Simulation summary

Q: What does DFT (PBEsol) give for GePb4C (P3m1)?
A: The average volume per atom is 26.3 Å³ per atom.

Q: What does SevenNet-0 (machine-learned potential) give for HgSbSe2 (P3m1)?
A: The average volume per atom is 32.9 Å³ per atom.

Task: estimate the SevenNet-0 (machine-learned potential) result for LaYO3 (P3m1) (+1.2% uniaxial strain along [1-100]).
Answer: average volume per atom 15.3 Å³ per atom

Task: estimate the SevenNet-0 (machine-learned potential) result for GeSi2C2Sn (P3m1) (+0.8% uniaxial strain along [11-20]).
Answer: average volume per atom 15.6 Å³ per atom

Q: What does DFT (PBEsol) give for epsilon-tantalum mononitride (P-62m)?
A: The average volume per atom is 11.2 Å³ per atom.
As measured, TaN (P-62m) has a volume of 11.34 Å³/atom (diffraction).

Task: estimate the DFT (PBE) result for VTaSe4 (Cmmm) (+0.75% uniaxial strain along [001]).
Answer: average volume per atom 22.9 Å³ per atom

Q: What does r²SCAN+rVV10 give for CsGeCl3 (caesium germanium chloride) (R3m)?
A: The average volume per atom is 30.6 Å³ per atom.

Task: estimate the DFT (PBEsol) result for Zn6GaAl3O12 (Cm) (+2% biaxial strain in the (001) plane).
Answer: average volume per atom 10.9 Å³ per atom